Simulation summary

* InAl2NAs2 (I-4m2, #119), (001) plane strained biaxially by +2%: GGA-PBEsol lowest zone-center optical phonon frequency (negative if imaginary) 55.92 cm⁻¹
* fluorite CdF2: GW (G0W0@PBEsol) computed band-gap energy 5.44 eV; vs lab value: band gap = 8.0 eV (approximate value)
* Cu (Fm-3m), +1% uniaxial strain along [111]: PET-OMat-S (machine-learned potential) average volume per atom 11.8 Å³/atom; vs lab value: unstrained Cu (Fm-3m): volume = 11.81 Å³/atom (diffraction)
* rock-salt RbBr (Fm-3m): GGA-PBEsol average volume per atom 40.1 Å³/atom; vs lab value: volume = 40.65 Å³/atom (diffraction)
* K2IF (P4/mmm, #123): GGA-PBEsol bulk modulus B_0 15 GPa
* Hf3ZrN4 (Pm-3m, #221): GGA-PBEsol density 12.32 g/cm³, average nearest-neighbor distance 2.257 Å, lattice parameter a 4.514 Å, ⟨d_NN⟩ (Zr site, 6-fold coordination) 2.257 Å
* CdMgS2 (R3m, #160): GGA-PBEsol average volume per atom 23.6 Å³/atom
* HfTiSi (R3m, #160): PET-OMat-S (machine-learned potential) (remark: without LO-TO splitting) ω_max(Γ) 398 cm⁻¹